1. CuLaTe2 (space group P-421m): SCAN0 atomic volume 32.4 Å³/atom
2. CuIrMg4 (space group I422), at a pressure of 5 GPa: vdW-DF3-opt2 atomic volume 16.9 Å³/atom
3. Cs4TeHI (space group I4mm): r2SCAN meta-GGA atomic volume 48.0 Å³/atom
4. MgSb2 (space group Immm): HSE06 hybrid DFT atomic volume 25.8 Å³/atom
5. Sr2MgCrO6 (space group I4/m): DFT (PBEsol) atomic volume 11.4 Å³/atom
6. TiGe (space group P-6m2): DFT (PBEsol) atomic volume 20.8 Å³/atom
7. HfCaNa2Te4 (space group P2/m), at a pressure of 2 GPa: DFT (PBEsol) atomic volume 28.0 Å³/atom
8. Pd2Ni4Mg3Sb3 (space group Imm2): r2SCAN meta-GGA atomic volume 15.3 Å³/atom
9. Ti2HfSiC4 (space group P3m1), biaxial ε∥ = -0.8%, (0001) plane: r2SCAN+D3(BJ)-ATM atomic volume 12.8 Å³/atom
10. InAl2P2Sb (space group P3m1), +3.6% biaxial strain in the (0001) plane: DFT (PBEsol) atomic volume 25.8 Å³/atom
11. CdHg4S5 (space group I-4): PET-OMAD-S (machine-learned potential) atomic volume 25.2 Å³/atom
12. ordered Ga0.5Al0.5BN2 (space group R3m), at a pressure of 5 GPa: r2SCAN meta-GGA atomic volume 8.2 Å³/atom
13. Ga3B2P3Sb2 (space group R3m), -0.5% biaxial strain in the (0001) plane: r2SCAN meta-GGA atomic volume 19.4 Å³/atom
14. Ir2RhNb (space group P4/mmm): DFT (PBEsol) atomic volume 14.5 Å³/atom
15. ordered CaHf0.5Zr1.5Ir2 (space group C222): r2SCAN+SOC atomic volume 22.3 Å³/atom
16. Ga3ScSe4Te2 (space group C2): BEEF-vdW atomic volume 27.0 Å³/atom
17. V2MgO6 (space group C2/m), at a pressure of 4 GPa: DFT (PBEsol) atomic volume 10.5 Å³/atom [experimental value: V2MgO6 (C2/m) at ambient pressure: volume 11.28 Å³/atom (diffraction)]
18. Cs2TeBr4I2 (space group I4/mmm): HSE06 hybrid DFT atomic volume 42.4 Å³/atom
19. Ga3BAsSb2P (space group Pm): PET-OMAD-S (machine-learned potential) atomic volume 21.8 Å³/atom
20. NOBrF4 (space group I4cm), at a pressure of 3 GPa: PET-OMAD-S+D3(BJ) (machine-learned potential) atomic volume 13.3 Å³/atom
21. GaCuPd4P (space group P4/mmm): PET-OMat-S (machine-learned potential) atomic volume 14.7 Å³/atom
22. Pt6VTa (space group Cmmm), biaxial ε∥ = +0.8%, (001) plane: r2SCAN meta-GGA atomic volume 15.4 Å³/atom
23. YPtAuAg (space group F222): MACE-MPA-0 (machine-learned potential) (remark: doubtful: it relaxed to a cell whose proportions differ from the given one's by over 8%) atomic volume 19.5 Å³/atom
24. Ti3Ge (space group Pm-3n): DFT (PBEsol) atomic volume 15.5 Å³/atom
25. Sc2Ga2BN5 (space group Imm2): r2SCAN meta-GGA atomic volume 11.3 Å³/atom
26. Rb2KWS4 (space group I-42m): HSE06 hybrid DFT atomic volume 31.7 Å³/atom
27. Ga2PbTe4 (space group Cccm): r2SCAN+SOC atomic volume 32.8 Å³/atom
28. RuRh2Ta (space group P4/mmm): r2SCAN meta-GGA atomic volume 14.4 Å³/atom
29. quartz (SiO2) (space group P3221): AM05 atomic volume 13.2 Å³/atom [experimental value: volume 12.56 Å³/atom (298 K, diffraction)]
30. Ge2SnS2Se4 (space group P3m1): HSE06+D3(BJ) atomic volume 21.6 Å³/atom
31. ZrTiC (space group P-62m): PET-OMat-S (machine-learned potential) atomic volume 13.4 Å³/atom
32. CdLi2SiSe2Te2 (space group Fmm2): PET-MAD-S 1.6+D3(BJ) (machine-learned potential) atomic volume 26.3 Å³/atom